Compound; Space group; System; experiment; Method; Result
ordered In0.4Ga0.6N; I-4m2; at 2 GPa; -; PET-OMat-S (machine-learned potential); lowest optical phonon at the zone centre (negative if imaginary) 84.67 cm⁻¹
stannite-type Cu2ZnGeTe4; -; -; thermal conductivity = 3.8 W/(m K) (295 K, less the electrons' part, room-temperature lattice conductivity); DFT (PBEsol); "lowest optical phonon at the zone centre (negative if imaginary) 51.39 cm⁻¹; mean lattice thermal conductivity at 300 K 10.47 W/(m K); lattice thermal conductivity across the c axis at 300 K 10.92 W/(m K); lattice thermal conductivity along the c axis at 300 K 9.562 W/(m K); mean lattice thermal conductivity at 300 K with a single isotope of each element 10.77 W/(m K)"
ordered In0.6Ga0.4As0.2Sb0.8; R3m; uniaxial strain ∥ [0001]: -2.25%, transverse dimensions constant; -; DFT (r2SCAN); lowest optical phonon at the zone centre (negative if imaginary) 26.78 cm⁻¹
ordered Ga0.5Al0.5As0.25Sb0.75; Cm; -; -; DFT (PBEsol); lowest optical phonon at the zone centre (negative if imaginary) 45.48 cm⁻¹
AtCl3; Cmc21; -; -; r2SCAN+D3(BJ); lowest optical phonon at the zone centre (negative if imaginary) 30.31 cm⁻¹
Al2InGaNSb3; Amm2; -; -; DFT (PBEsol); lowest optical phonon at the zone centre (negative if imaginary) -207.0 cm⁻¹
Ti3GaC; Cmcm; -0.8% uniaxial deformation along [001]; -; DFT (PBEsol); lowest optical phonon at the zone centre (negative if imaginary) 138.0 cm⁻¹
AlB2-type YSi2; -; shear strain of +3.6% between the [0001] and [1-100] directions; -; hybrid DFT (HSE06); lowest optical phonon at the zone centre (negative if imaginary) 119.8 cm⁻¹
ordered Cd0.5Hg0.25Zn0.25Te; Amm2; -; -; DFT (PBEsol); "lowest optical phonon at the zone centre (negative if imaginary) 19.61 cm⁻¹; mean lattice thermal conductivity at 300 K 1.981 W/(m K); mean lattice thermal conductivity at 300 K with a single isotope of each element 1.997 W/(m K)"
LaYPdZn; Amm2; -; -; DFT (PBEsol); "lowest optical phonon at the zone centre (negative if imaginary) 73.25 cm⁻¹; electron-phonon coupling constant λ 0.731; electrons' mean free path at 300 K 2.027 nm"
Ag2AsOF5; Imm2; -; -; DFT (PBEsol); "lowest optical phonon at the zone centre (negative if imaginary) -36.10 cm⁻¹; mean electronic relative permittivity 2.586; long-wavelength refractive index (mean over directions) 1.608"
ordered Cs2Te0.5Se0.5; P4/mmm; -; -; DFT (PBEsol); "lowest optical phonon at the zone centre (negative if imaginary) 37.18 cm⁻¹; mean electronic relative permittivity 3.676; long-wavelength refractive index (mean over directions) 1.917"
SrAlInSnO6; R3; ε_biax = +2% in the (11-20) plane; -; DFT (r2SCAN); "lowest optical phonon at the zone centre (negative if imaginary) 93.62 cm⁻¹; mean electronic relative permittivity 3.191; long-wavelength refractive index (mean over directions) 1.786"
1T-HfS2; -; -1.5% uniaxial deformation along [11-20]; -; r2SCAN+D3(BJ); "lowest optical phonon at the zone centre (negative if imaginary) 158.5 cm⁻¹; mean lattice thermal conductivity at 300 K 14.27 W/(m K); lattice thermal conductivity across the c axis at 300 K 19.89 W/(m K); lattice thermal conductivity along the c axis at 300 K 3.023 W/(m K); mean lattice thermal conductivity at 300 K with a single isotope of each element 14.38 W/(m K)"
Sn2Si3C4Ge; P3m1; +1% uniaxial strain along [11-20]; -; DFT (r2SCAN); lowest optical phonon at the zone centre (negative if imaginary) 73.01 cm⁻¹
Ga2Se2S; Cm; ε_biax = -3% in the (100) plane; -; PET-OMAD-S+D3(BJ) (machine-learned potential); lowest optical phonon at the zone centre (negative if imaginary) 42.65 cm⁻¹